First-principles data

With LDA, we obtain for Ag2SrSeTe (space group P3m1) (remark: doubtful: it includes the strain energy of another functional's geometry) a formation energy of -0.7 eV/atom.
Calculations on PdCu3 (space group Pmm2) with WC yield a calculated band gap of 0.0 eV. Measurements on PdCu3 (Fm-3m) find a band gap of 0 eV (a metal, no gap).
Calculations on ZrSi2C3 (space group Imm2) with PBEsol yield a lowest optical phonon at the zone centre (negative if imaginary) of 167.0 cm⁻¹.
With rVV10, we obtain for ScLuSe2BrCl (space group Pmm2) (lattice parameters set to LuScS2BrCl values) a calculated band gap of 1.3 eV.
With vdW-DF3-opt1, we obtain for AlB2N2P (space group I-4m2) (under an applied pressure of 5 GPa) a volume of 9 Å³/atom.
Calculations on CsKRb2Li4Te4 (space group I4mm) with optPBE-vdW yield a calculated band gap of 2.3 eV.
Calculations on Ga3ZrHf2 (space group Cmmm) (+0.75% biaxial strain parallel to (001)) with HISS yield a calculated band gap of 0.0 eV.
Calculations on IrSrKH6 (space group F-43m) with HSE12 yield a calculated band gap of 5.0 eV.
With mBJ, we obtain for Zn4CdMgO6 (space group P3m1) a mean electron effective mass of 0.49 m_e.
Calculations on NiFe3Zr8 (space group P422) with LAK (remark: doubtful: it includes the strain energy of another functional's geometry) yield an energy of mixing from Zr2Ni and Zr2Fe in the I4/mcm structure of -5.077 meV/atom.
With HSE06, we obtain for PuCs2Br5Cl (space group Cm) a largest spin moment on one atom of 4.339 μB.
Calculations on Al2Cu2PdPtTi2 (space group P-4m2) with HSE06 yield a density of states within about 0.2 eV of the Fermi level of 0.272 states/eV per atom.
Calculations on Zn4Au4CdMgBa2 (space group C2/m) (lattice parameters set to Ba2MgInAu4Zn4 values) with r²SCAN yield a density of states within about 0.4 eV of the Fermi level of 0.429 states/eV per atom.
Calculations on Hg2Zn2Se3Te (space group C2) with Stillinger-Weber (force field) yield a volume of 27 Å³/atom.
With rev-vdW-DF2, we obtain for B2 AlRu (space group Pm-3m) (uniaxial strain ∥ [111]: -3%) a volume of 13 Å³/atom. Experimentally, unstrained AlRu (Pm-3m) has a volume of 13.39 Å³/atom (diffraction).
With HSE06, we obtain for Co4CuAgAl2 (space group Cmmm) a volume of 13 Å³/atom.
With GW (G0W0 from HSE06), we obtain for Al2S2Te (space group I4_1md) a calculated band gap of 4.4 eV.
With r²SCAN, we obtain for Mg3Cd2ZnSe6 (space group P-4m2) a density of 4.372 g/cm³, a mean distance to the nearest neighbour of 2.563 Å, a lattice constant a of 4.214 Å, a lattice constant c of 17.91 Å and a mean distance from the Se site to its 4 nearest neighbours of 2.583 Å.
Calculations on Au3Rb2KCs3Br3 (space group Cm) (lattice parameters set to Cs3KRb2Au3Cl3 values) with CAM-B3LYP yield a calculated smallest direct gap of 5.884 eV.
With r²SCAN, we obtain for RbPtO6Cl (space group P312) (-1% uniaxial strain along [0001]) a lowest optical phonon at the zone centre (negative if imaginary) of 70.30 cm⁻¹, a mean electronic relative permittivity of 4.263, a long-wavelength refractive index (mean over directions) of 2.065 and a birefringence (extraordinary less ordinary index) of -0.671.
Calculations on SrBa2SeO6 (space group Fm-3m) with PET-OMAD-S (machine-learned potential) yield a longitudinal speed of sound in a polycrystal of 5.532 km/s, a transverse speed of sound in a polycrystal of 3.033 km/s and an elastic Debye temperature of 412.7 K.
Calculations on InZnMoF6 (space group P312) with LDA yield a formation energy of -2.2 eV/atom.
With HSE06, we obtain for In4Sb3Se (space group I-42m) a volume of 35 Å³/atom.
With PET-OMAD-S (machine-learned potential), we obtain for MgSO4 (space group I4_1/amd) a shear modulus (Hill average) of 49.21 GPa, a Young's modulus (Hill average) of 125.7 GPa, an elastic constant C11 of 142.5 GPa, an elastic constant C12 of 29.54 GPa, an elastic constant C13 of 80.19 GPa and an elastic constant C33 of 259.4 GPa.
With r²SCAN+SOC, we obtain for In4Rb2IClBr4 (space group Cmmm) a volume of 39 Å³/atom.
With r²SCAN-L, we obtain for NiSiP (space group F-43m) (lattice parameters set to NiAlP values) a calculated band gap of 0.0 eV.
Calculations on Be2Zn2SeS3 (space group C2) with BEEF-vdW yield a hole mass (harmonic mean over directions) of 0.443 m_e.
Calculations on FeRh2In (space group P4/mmm) (-1.5% uniaxial strain along [100]) with MACE-MPA-0 (machine-learned potential) (remark: without LO-TO splitting) yield a highest zone-center phonon frequency of 203 cm-1.
With PBEsol, we obtain for TaRuPt4 (space group F-43m) a Poisson's ratio (Hill average) of 0.307, a longitudinal speed of sound in a polycrystal of 4.834 km/s, a transverse speed of sound in a polycrystal of 2.550 km/s and an elastic Debye temperature of 338.2 K.
With r²SCAN, we obtain for NiSrSO6 (space group P312) a hole mass (harmonic mean over directions) of 2.511 m_e.
With HSE06, we obtain for AlIn2NSb2 (space group I-4m2) a lowest optical phonon at the zone centre (negative if imaginary) of 42.85 cm⁻¹.
Calculations on TaW5 (space group Cmmm) (at 6 GPa) with CHGNet 0.3.0 (machine-learned potential) yield a lowest optical phonon at the zone centre (negative if imaginary) of 66.34 cm⁻¹.